Calculated properties

Compound	Symmetry	experiment	Theory	Result
monoclinic Ta2Te3	C2/m	volume 25.83 Å³/atom (diffraction)	rev-vdW-DF2	V/N 26.2 Å^3/atom
hexagonal CuKTe	P6_3/mmc	-	r²SCAN+rVV10	lowest Γ-point optical vibrational wavenumber 45 cm-1; highest zone-centre vibrational frequency including the LO shift 194 cm-1
tetragonal AuTh2Sb3	P-4m2	-	r²SCAN	mass per unit volume 9.96 g/cm3; formation energy ΔEcp relative to the most competing phases 84 meV per atom; atomization energy per atom 4.67 eV/atom; DOS at the Fermi level 0.45 per eV per atom
Sr2AgPH2	P63/mmc	-	r²SCAN+rVV10	mass per unit volume 4.33 g/cm3; atomization energy per atom 3.29 eV/atom